DFT results

crystal & symmetry & method & computed band gap [eV] & experiment \\
\hline
Li4CuCl5 & Cmmm & DD-r2SCANH with spin-orbit coupling & 4.68 & - \\
Na2TiWO6 & R3 & HSE06 & 3.80 & - \\
Sn9P8S & I4/mmm & GGA-PBEsol & 0.00 & - \\
chalcopyrite silver aluminum selenide & - & HSE06 & 2.31 & band gap = 2.55 eV \\
CaKBO$_3$ & C2/m, monoclinic & HSE06 & 5.24 & - \\
Rb2ScNpO6 & Fm-3m & HSE06 & 2.84 & - \\
LiB & R-3m & r²SCAN & 0.00 & - \\
InK$_3$P$_2$ & Ibam, orthorhombic & HSE06 & 1.63 & - \\